Calculated properties

delta-hafnium(III) nitride | DFT-PBE | elastic tensor component C<sub>44</sub> 117.8 GPa | Poisson's ratio from the Hill-averaged bulk and shear moduli 0.257 | polycrystalline P-wave velocity 5.962 km/s | aggregate shear-wave velocity V<sub>S</sub> 3.410 km/s | θ<sub>D</sub>^el 495.9 K; vs experimental value: C44 = 150 GPa (295 K, neutron scattering), Poisson's ratio = 0.28 (sound velocity), Debye temperature = 421 K (calorimetric)
RbLiH2 in P4/mmm | PET-OMAD-S (machine-learned potential) | elastic tensor component C<sub>44</sub> 10.28 GPa | Poisson's ratio from the Hill-averaged bulk and shear moduli 0.209 | polycrystalline P-wave velocity 3.987 km/s | aggregate shear-wave velocity V<sub>S</sub> 2.419 km/s | θ<sub>D</sub>^el 298.7 K
Bi2FeAlO6 in R3 | MACE-MPA-0 (machine-learned potential) (remark: not the ground state) | elastic tensor component C<sub>44</sub> 41.16 GPa | Poisson's ratio from the Hill-averaged bulk and shear moduli 0.300 | polycrystalline P-wave velocity 4.592 km/s | aggregate shear-wave velocity V<sub>S</sub> 2.456 km/s | θ<sub>D</sub>^el 353.3 K
Zn<sub>6</sub>STe<sub>5</sub> in P-4m2 | PET-MAD-S 1.6 (machine-learned potential) | elastic tensor component C<sub>44</sub> 34.42 GPa | Poisson's ratio from the Hill-averaged bulk and shear moduli 0.283 | polycrystalline P-wave velocity 3.934 km/s | aggregate shear-wave velocity V<sub>S</sub> 2.164 km/s | θ<sub>D</sub>^el 239.7 K
RuRhNi<sub>2</sub>Al<sub>4</sub> in R-3m | SevenNet-0 (machine-learned potential) | elastic tensor component C<sub>44</sub> 32.05 GPa | Poisson's ratio from the Hill-averaged bulk and shear moduli 0.402 | polycrystalline P-wave velocity 5.767 km/s | aggregate shear-wave velocity V<sub>S</sub> 2.331 km/s | θ<sub>D</sub>^el 335.5 K
Nb in Im-3m | DFT-PBEsol | elastic tensor component C<sub>44</sub> 18.26 GPa; vs experimental value: C44 = 28.73 GPa (bcc, single crystal, 300 K)
Co6Cd2CN in P4/mmm | SevenNet-0 (machine-learned potential) | elastic tensor component C<sub>44</sub> 54.39 GPa | Poisson's ratio from the Hill-averaged bulk and shear moduli 0.327 | polycrystalline P-wave velocity 5.346 km/s | aggregate shear-wave velocity V<sub>S</sub> 2.713 km/s | θ<sub>D</sub>^el 405.8 K
HgZnSe<sub>2</sub> in P6<sub>3</sub>mc | MACE-MPA-0+D3(BJ) (machine-learned potential) | elastic tensor component C<sub>44</sub> 12.47 GPa | Poisson's ratio from the Hill-averaged bulk and shear moduli 0.371 | polycrystalline P-wave velocity 3.287 km/s | aggregate shear-wave velocity V<sub>S</sub> 1.488 km/s | θ<sub>D</sub>^el 168.7 K
MnFe<sub>2</sub>Ni<sub>9</sub> in P-3m1 | PET-OMat-S (machine-learned potential) | elastic tensor component C<sub>44</sub> 81.21 GPa
CuCo<sub>2</sub> in P-3m1 | PET-OMat-S (machine-learned potential) | elastic tensor component C<sub>44</sub> 64.66 GPa | Poisson's ratio from the Hill-averaged bulk and shear moduli 0.306 | polycrystalline P-wave velocity 5.563 km/s | aggregate shear-wave velocity V<sub>S</sub> 2.941 km/s | θ<sub>D</sub>^el 437.8 K
LaYSb2 in P4/mmm | PET-MAD-S 1.6 (machine-learned potential) | elastic tensor component C<sub>44</sub> 20.34 GPa | Poisson's ratio from the Hill-averaged bulk and shear moduli 0.265 | polycrystalline P-wave velocity 4.038 km/s | aggregate shear-wave velocity V<sub>S</sub> 2.282 km/s | θ<sub>D</sub>^el 236.4 K
LuAg in Pm-3m | DFT-PBE | elastic tensor component C<sub>44</sub> 39.30 GPa | Poisson's ratio from the Hill-averaged bulk and shear moduli 0.314 | polycrystalline P-wave velocity 3.335 km/s | aggregate shear-wave velocity V<sub>S</sub> 1.737 km/s | θ<sub>D</sub>^el 204.6 K